Calculated properties

## LuH2O2Cl in P21/m
PBEsol results
lowest optical-branch frequency at the BZ center (negative for an imaginary mode): 98.87 cm⁻¹

## HfZrSn2Se8 in I-4m2
HSE06 results
V/N: 27.4 Å³/atom

## RuNi2Ge4 in R-3m
BEEF-vdW results
D(E) averaged from about 0.2 eV below to about 0.2 eV above E_F: 0.525 states/eV per atom

## PtGe in Imm2
PBEsol results
calculated band-gap energy: 0.00 eV
experiment: PtGe (phase not stated): band gap 0 eV (a metal, no gap)

## Sn3C5 in P-43m
HSE06 results
remark: without LO-TO splitting
highest optical phonon frequency at Γ: 718 cm⁻¹

## Pt3Ag2Cu in P-3m1, -1% uniaxial strain along [11-20]
HSE12s results
calculated band-gap energy: 0.00 eV

## Cs3RbTe2 in P-4m2
PBEsol+D3(BJ) results
calculated lowest direct band-gap energy E_dir: 1.951 eV

## Mn3Ge in I4/mmm, -0.5% biaxial strain in the (100) plane
r2SCAN results
remark: not the ground state
lowest optical-branch frequency at the BZ center (negative for an imaginary mode): 178.4 cm⁻¹

## AlTaO4 in I41md
PBEsol results
V/N: 10.3 Å³/atom
experiment: AlTaO4 (C2/m): volume 11.73 Å³/atom (diffraction)

## Sr2InSbO6 in C2/m
HSE06 results
V/N: 13.3 Å³/atom

## Ba2AuCu in Fm-3m
vdW-DF2 results
D(E) averaged from about 0.2 eV below to about 0.2 eV above E_F: 0.966 states/eV per atom
direction-averaged Drude plasma frequency: 5.037 eV
direction-averaged resistivity scaling figure of merit (ρ_0λ): 11.30 10⁻¹⁶ Ω m²

## MgLu3O in Pm-3m, +3% biaxial strain in the (111) plane, other dimensions held
PET-OMAD-S (machine-learned potential) results
remark: without LO-TO splitting
highest optical phonon frequency at Γ: 306 cm⁻¹

## Cd3HgSTe3 in R3m
HSEsol results
calculated lowest direct band-gap energy E_dir: 0.493 eV

## HfTaNbC2 in Imm2, +2% biaxial strain in the (001) plane, other dimensions held
MS-PBEl results
D(E) averaged from about 0.2 eV below to about 0.2 eV above E_F: 0.317 states/eV per atom

## HfVS2Te2 in P-6m2
PBEsol+DMFT results
max. long-lived d moment (PM state): 0.754 Bohr magnetons
maximum short-time (τ = 0) d-shell moment: 1.987 Bohr magnetons
quasi-particle mass in units of the bare band mass: 1.673

## PbSn3Se2S2 in Cmmm
SOGGA11 results
θ_D^el: 246.4 K